First-principles data

Compound, Space group, Case, Method, Remark, Result, experiment
HfSi, Cmcm, -, PBEsol, doubtful: it includes the strain energy of another functional's geometry, E − E(Cmmm) 0.69 meV per atom, -
WMo₃S₈, Pmm2, +1% biaxial strain in the (010) plane, HSE06@PBE, -, calculated band gap E_g 1.26 eV, -
RuCoPtNi, Pmmm, -, SevenNet-l3i5 (machine-learned potential), -, Voigt–Reuss–Hill shear modulus 76.72 GPa; modulus of elasticity (Hill average) 205.6 GPa, -
anti-Ruddlesden-Popper Sr₄Sb₂O, I4/mmm, -, PBEsol, -, lattice parameter a 4.937 Å; unit cell dimension c 17.12 Å; ρ_calc 4.855 g/cm3; average distance from each atom to its closest neighbor 2.828 Å, -
Al₅InSb₄As₂, Cm, -, PBEsol, -, electron effective mass 0.12 m₀, -
β-HGaO2, Pmn21, -, r²SCAN, doubtful, reciprocal of the direction-averaged inverse hole effective mass 1.182 m₀, -
AuAlI4, R-3m, -, PBE+D3(BJ), -, average volume per atom 31.0 Å3/atom, -
fluorite-type SrCl₂, Fm3̄m, -, HSE06@PBE, -, "calculated direct gap E_g,dir 6.847 eV", band gap = 7.5 eV (Cl K and L2)